## MoSTe, freestanding sheet
rSCAN results
remark: doubtful
IP: 6.16 eV

## silicon disulfide (SiS₂), Se_S defect in a sheet, 1 out of 24
r2SCAN+D3(BJ) results
IP: 5.68 eV

## tungsten sulfoselenide (WSeS) [C2/m, no. 12], freestanding sheet, 3-layer slab
HSE06@PBE results
IP: 5.16 eV

## ZnCdSe₂ (112̄0) surface [R3m, no. 160], film 4.1 angstroms in thickness
PBE results
IP: 5.74 eV

## AlInP₂ (112̄0) surface [P3m1, no. 156], film 6.0 angstroms in thickness
HSE06@PBE results
IP: 6.02 eV

## Cd2STe [R3m], (11-20) surface, 4.4 Å film
PBEsol results
IP: 5.75 eV

## GaAl₂In₃Se₆, freestanding sheet
HSE06@PBE results
remark: doubtful
IP: 6.37 eV

## zinc-blende gallium phosphide (110) surface [F4̄3m, no. 216], film 5.8 angstroms in thickness
HSE06@PBE results
IP: 5.85 eV
observed: ionisation energy = 5.95 eV ((110) face)

## rock-salt CaSe [Fm-3m], (110) surface, 12.5 Å film
PBE0@PBE results
IP: 5.39 eV

## Zn₂SeTe (112̄0) surface [P3m1, no. 156], film 10.3 angstroms in thickness
SCAN results
IP: 5.56 eV

## Ga₃PAsSb (112̄0) surface [P3m1, no. 156], film 4.1 angstroms in thickness
WC results
IP: 5.26 eV

## wurtzite SiGe [P63mc], (11-20) surface, 11.9 Å film, hydrogen-capped
HSE06@PBE results
IP: 4.85 eV

## HZO (HfZrO₄) [I4₁/a, no. 88], (110) slab, film 7.2 angstroms in thickness
WC results
IP: 5.99 eV

## rock-salt lithium bromide (001) surface [Fm3̄m, no. 225], film 10.8 angstroms in thickness
PBEsol results
IP: 6.61 eV

## M-yttrium niobate (010) surface, film 16.4 angstroms in thickness
HSE06@PBE results
IP: 8.32 eV

## TiSiC₂ (101̄0) surface [P6₃mc, no. 186], film 5.6 angstroms in thickness
PBE results
IP: 5.26 eV

## M'-YTaO4 [P2/c], (010) surface, 5.5 Å film
r²SCAN results
IP: 7.99 eV

## lithium arsenide (Li₃As) [P6/mmm, no. 191], (112̄0) slab, film 4.5 angstroms in thickness
HSE06@PBE results
IP: 3.89 eV

## orthorhombic magnesium silicon nitride (100) surface, film 7.9 angstroms in thickness
PBE+D3 results
IP: 4.59 eV

## GaIn₅Se₆ [Cm, no. 8], freestanding sheet, 2-layer slab
LDA results
remark: doubtful
IP: 5.86 eV

## B4 magnesium oxide (101̄0) surface, film 11.4 angstroms in thickness
HSE06 results
IP: 6.54 eV
observed: MgO (Fm-3m): ionisation energy = 6.7 eV (MIES)

## Si₃H, freestanding sheet
WC results
IP: 4.83 eV

## SnSi₂Ge₃ (100) surface [I4̄m2, no. 119], film thickness: 4.1 Å, termination: H
HSE06@PBE results
IP: 5.09 eV

## α-cristobalite germanium dioxide (001) surface, film 5.5 angstroms in thickness
HSE06@PBE results
IP: 9.57 eV